According to DFT-r2SCAN, ScGeF7 [P21/m] has a magnitude of the Ge quadrupole coupling constant of 31.1 MHz and a position of the highest-frequency peak in the germanium NQR spectrum of 5.18 MHz. At the DFT-r2SCAN level, HfPd2Pt [Cmcm] shows a magnitude of the Pd quadrupole coupling constant of 120 MHz and a position of the highest-frequency peak in the palladium NQR spectrum of 35.6 MHz. At the DFT-r2SCAN level, MgIr3Al2 [Cmmm] shows a magnitude of the Al quadrupole coupling constant of 1.63 MHz and a position of the highest-frequency peak in the aluminum NQR spectrum of 0.480 MHz. At the r2SCAN+rVV10 level, Li2ThCl8 [C2/m] shows a magnitude of the Th quadrupole coupling constant of 1661 MHz and a position of the highest-frequency peak in the thorium NQR spectrum of 495 MHz. According to r2SCAN+U+rVV10, BaCrSn2F8 [P-1] has a magnitude of the Cr quadrupole coupling constant of 11.6 MHz, a position of the highest-frequency peak in the chromium NQR spectrum of 6.38 MHz, an EFG Vzz (Sn) of -14.1 ×10²¹ V/m² and a tin electric field gradient (EFG) asymmetry parameter of 0.40. According to DFT-r2SCAN, SrPdO3 [R-3c] has a magnitude of the O quadrupole coupling constant of 10.9 MHz and a position of the highest-frequency peak in the oxygen NQR spectrum of 3.18 MHz. According to DFT-r2SCAN, La2ScPd4Sn3 [P-4m2] has a magnitude of the Sc quadrupole coupling constant of 22.0 MHz and a position of the highest-frequency peak in the scandium NQR spectrum of 4.72 MHz. At the DFT-r2SCAN level, K2Zn3AlF12 [R-3m] shows a magnitude of the Zn quadrupole coupling constant of 10.5 MHz, a position of the highest-frequency peak in the zinc NQR spectrum of 3.15 MHz, an EFG Vzz (Al) of 0.21 ×10²¹ V/m², an aluminum electric field gradient (EFG) asymmetry parameter of 0.00, a magnitude of the Al quadrupole coupling constant of 0.752 MHz and a position of the highest-frequency peak in the aluminum NQR spectrum of 0.226 MHz. According to r2SCAN+rVV10, β-LiAlH4 has a magnitude of the Al quadrupole coupling constant of 5.92 MHz, a position of the highest-frequency peak in the aluminum NQR spectrum of 1.78 MHz, an EFG Vzz (H) of 0.88 ×10²¹ V/m², a hydrogen electric field gradient (EFG) asymmetry parameter of 0.17, a magnitude of the H quadrupole coupling constant of 0.061 MHz and a position of the highest-frequency peak in the hydrogen NQR spectrum of 0.048 MHz. As measured, LiAlH4 (P21/c) has a quadrupole coupling of 3.9 MHz (for Al, for ²⁷Al). According to DFT-r2SCAN, Co2Zn [I4/mmm] has a magnitude of the Zn quadrupole coupling constant of 5.91 MHz and a position of the highest-frequency peak in the zinc NQR spectrum of 1.77 MHz. At the DFT-r2SCAN level, EuNi2Si2 [I4/mmm] shows a magnitude of the Ni quadrupole coupling constant of 2.19 MHz, a position of the highest-frequency peak in the nickel NQR spectrum of 1.10 MHz, an EFG Vzz (Si) of 2.93 ×10²¹ V/m² and a silicon electric field gradient (EFG) asymmetry parameter of 0.00. At the DFT-r2SCAN level, NaTaTeO6 [P-31c] shows a magnitude of the O quadrupole coupling constant of 5.73 MHz and a position of the highest-frequency peak in the oxygen NQR spectrum of 1.70 MHz. At the DFT-r2SCAN level, Tl3Mn2CrSe6 [C2/m] shows a magnitude of the Cr quadrupole coupling constant of 2.22 MHz and a position of the highest-frequency peak in the chromium NQR spectrum of 1.11 MHz. At the r2SCAN+rVV10 level, SrCaIrGa [R3m] shows a magnitude of the Ca quadrupole coupling constant of 0.193 MHz, a position of the highest-frequency peak in the calcium NQR spectrum of 0.041 MHz, an EFG Vzz (Ga) of 12.6 ×10²¹ V/m², a gallium electric field gradient (EFG) asymmetry parameter of 0.00, a magnitude of the Ga quadrupole coupling constant of 52.3 MHz and a position of the highest-frequency peak in the gallium NQR spectrum of 26.1 MHz. At the r2SCAN+rVV10 level, Na2Cu2NpTe4 [P-1] shows a magnitude of the Cu quadrupole coupling constant of 8.80 MHz and a position of the highest-frequency peak in the copper NQR spectrum of 4.77 MHz. At the DFT-r2SCAN level, Sr2TiRuO6 [P4/mmm] shows a magnitude of the Ti quadrupole coupling constant of 2.42 MHz, a position of the highest-frequency peak in the titanium NQR spectrum of 0.519 MHz, an EFG Vzz (Ru) of -3.57 ×10²¹ V/m², a ruthenium electric field gradient (EFG) asymmetry parameter of 0.00, a magnitude of the Ru quadrupole coupling constant of 39.7 MHz and a position of the highest-frequency peak in the ruthenium NQR spectrum of 11.9 MHz.